Stillinger-Weber (force field) run on cubic CdTe finished: volume per atom = 34 Å3/atom [experiment: volume 34.01 Å³/atom (diffraction)]
LDA run on cubic SrTiO₃ in Pm-3m finished: polycrystalline longitudinal sound velocity = 8.407 km/s, vt (polycrystal) = 4.921 km/s, θD from the mean sound velocity = 719.3 K [experiment: longitudinal speed of sound 8.03 km/s (perovskite, isotropic aggregate), transverse speed of sound 4.77 km/s (perovskite, isotropic aggregate), Debye temperature 490 K]
PBEsol run on InGa₂PAs₂ in Imm2, (100) surface, 6.1 Å thick layer finished: ionization potential (IP) = 5.1 eV
PBE+D3 run on B1 MgO (remark: doubtful: it includes the strain energy of another functional's geometry) finished: formation energy = -2.8 eV/atom [experiment: formation enthalpy -3.118 eV/atom]